First-principles data

evGW0@r2SCAN run on tetragonal In₅AgTe₈ (P-42m), Se_Te center (next to 1 Ag and 2 In), 1 of 16 replaced finished: theoretical widest gap near the Fermi level = 1.046 eV, theoretical gap between filled and empty levels = 1.046 eV; vs observed: undoped In5AgTe8 (P-42m): band gap = 1.11 eV (optical)
DFT-LDA run on (010)-oriented monoclinic NiPdGe₂ surface (P2₁/m), slab thickness = 7.0 Å finished: density of states within about 0.2 eV of the Fermi level = 0.444 states/eV per atom